Calculated properties

We ran r2SCAN+U+rVV10 on trigonal ClFNi (P3m1) and found that its ΔHf is -1.53 eV/atom.
We ran DFT (r2SCAN) on MgSn(BO3)2 (R-3c) and found that its mean atomic volume is 9.8 Å³/atom. Experiment gives MgSn(BO3)2 (R-3) a volume of 9.55 Å³/atom (diffraction).
When α-TiO (C2/m) is calculated with DFT (r2SCAN), the ΔHf is -2.75 eV/atom. Experiment gives TiO (C2/m) a formation enthalpy of -542.7 kJ/mol, or -2.812 eV/atom (monoclinic, 298 K).
When Li3Mo6N8 (R-3m) is calculated with DFT (PBEsol), the computed band gap is 0.00 eV.
We ran DFT (PBE) on Cs2BaEuI6 (R3) and found that its mean atomic volume is 57.7 Å³/atom.
When tetragonal F4KMo (P4/mmm) is calculated with r2SCAN+U, the theoretical density is 3.14 g cm⁻³ and the E_hull (compound itself excluded from the hull) is 85 meV/atom.
When monoclinic Bi2Hf5S13 (C2/m) is calculated with r2SCAN+rVV10, the ΔHf is -1.41 eV/atom.
When orthorhombic F7Fe2K (Cmc2_1) is calculated with r2SCAN+U, the computed lowest direct bandgap is 3.46 eV.
When monoclinic CrLi2O4V (P2/m) is calculated with r2SCAN+U (remark: the magnetic order is undecided), the total magnetic moment per atom is 0.12 μ_B/atom.
We ran hybrid DFT (HSE06) on trigonal Cu3KO2 (P-3m1) and found that its mean atomic volume is 19.8 Å³/atom.
We ran r2SCAN+U linear response on tetragonal CrNdOS (P4/nmm) (transition: Néel) and found that its molecular-field Néel point from a linear-response calculation is 1687 K, its Weiss constant θ from linear-response Jij is -2793 K, its linear-response magnon bandwidth W is 197 meV and its linear-response magnon speed is 60.9 km/s.
We ran r2SCAN+rVV10 on tetragonal Fe4LaNaP4 (P4/mmm) and found that its ΔHf is -0.67 eV/atom.